DFT results

[r2SCAN+rVV10] ordered Ga0.5Al0.5P [P3m1, trigonal], lead-on-aluminum substitution (Pb_Al) (site 2 of 3), 1 in 9 (remark: doubtful): net spin moment of the cell = 0.125 μB, largest spin moment on one atom = 0.014 μB
[LDA] K3NbO9Ta2 [P4/mmm, tetragonal], neutral niobium-on-tantalum antisite (Nb_Ta), 30-atom cell, from the pure elements (remark: doubtful: it includes the strain energy of another functional's geometry): formation energy = 0.59 eV
[PBEsol] (11-20)-oriented alpha-lithium gallate surface [R-3m, rhombohedral], 8.7 Å film: mean distance to the nearest neighbour = 1.947 Å, distance between the film's outermost nuclei = 7.294 Å, shortest distance between two atoms = 1.834 Å
[PBE+D4] ordered Al0.75In0.25P0.5As0.5 [Fmm2, orthorhombic]: hole mass (harmonic mean over directions) = 0.247 m_e
[SevenNet-0 (machine-learned potential)] (11-20)-oriented ordered Mg0.5Cd0.5Se surface [R-3m, rhombohedral], 7.9 Å film: surface energy = 0.43 J/m²
[MACE-MPA-0 (machine-learned potential)] zinc-blende GaN [F-43m], neutral N vacancy, 32-atom cell, N-rich: formation energy = 3.40 eV
[rev-vdW-DF2] Y4MgZnS8 [F-43m]: energy of mixing from Y2ZnS4 and Y2MgS4 in the Fd-3m structure = 1.240 meV/atom
[PBE] Al2C4Nb3Ti3 [P-3m1, trigonal], zinc-on-aluminum substitution (Zn_Al), 16.7% Zn: density of states within about 0.4 eV of the Fermi level = 0.345 states/eV per atom
[PBE+D3] copper: density of states within about 0.2 eV of the Fermi level = 0.294 states/eV per atom, mean Fermi velocity = 11.06 10⁵ m/s
[r²SCAN] (111)-oriented cubic cesium zirconium iodide surface, 13.3 Å film: mean distance to the nearest neighbour = 3.139 Å, distance between the film's outermost nuclei = 10.18 Å, shortest distance between two atoms = 2.861 Å
[r²SCAN] (110)-oriented ScSi4V surface [F222, orthorhombic], 8.3 Å film: work function = 3.85 eV
[vdW-DF] tungsten disulfide [P63/mmc, hexagonal]: formation energy = -0.92 eV per atom [experimental value: formation enthalpy -259.4 kJ/mol (thermochemical tables)]
[PW91] tetragonal lead(II,IV) oxide, neutral lead vacancy (V_Pb) (3-fold site), 28-atom cell, O-rich: formation energy = 2.20 eV
[PBE+D3(BJ)] ordered GaSe0.75S0.25 [P3m1, trigonal], neutral interstitial copper (Cu_i), 32-atom cell: largest shift of a host atom = 0.342 Å
[PET-MAD-S 1.6 (machine-learned potential)] (110)-oriented Cl3HRb4 surface [P4/mmm, tetragonal], 12.9 Å film: surface energy = 0.13 J/m²
[r²SCAN] ordered Mg0.2Zn0.8O [Imm2, orthorhombic]: volume = 11.8 Å³ per atom
[PET-OMAD-S+D3(BJ) (machine-learned potential)] 1T-hafnium diselenide [P-3m1, trigonal]: volume = 22.5 Å³ per atom
[PBEsol+SOC] titanium diselenide, antimony-on-titanium substitution (Sb_Ti) in a sheet, under +3% of biaxial strain in its plane, 25% Sb: work function = 5.35 eV
[r²SCAN] nickel gallium sulfide, neutral gallium vacancy (V_Ga) in a sheet, 28-atom cell: net spin moment of the cell = 5 μB, largest spin moment on one atom = 1.244 μB
[LDA] kyanite (Al2O5Si), neutral silicon vacancy (V_Si) (site 1 of 2), 32-atom cell (remark: doubtful: differences from other cells or methods may come from unequal k-meshes, smearings or other settings): largest spin moment on one atom = 0.520 μB
[PBE] Co4GeSi3 [R3], Pt substituting for Co (next to 6 Co, 1 Ge and 6 Si), 1 in 16: lattice constant a = 6.370 Å, lattice constant c = 7.889 Å, mean distance from the doped site to its 13 nearest neighbours = 2.650 Å, change in volume per atom = 1.988 %
[r²SCAN] orthorhombic ruthenium diboride: lattice constant a = 2.870 Å, lattice constant b = 4.646 Å, lattice constant c = 4.040 Å, density = 7.563 g/cm³, mean distance to the nearest neighbour = 1.932 Å, shortest distance between two atoms = 1.820 Å [experimental value: a = 2.865, b = 4.645, c = 4.045 Å (diffraction, on the paper's own axes), density 7.567 g/cm³ (X-ray)]
[PBE+D3(BJ)] InGa2Se2S [Cm], sheet, 1 layer: hole mass (harmonic mean over directions) = 2.556 m_e
[PBE] (100)-oriented InLi2O4Sc surface [I-4m2, tetragonal], 6.4 Å film: ionization potential = 5.25 eV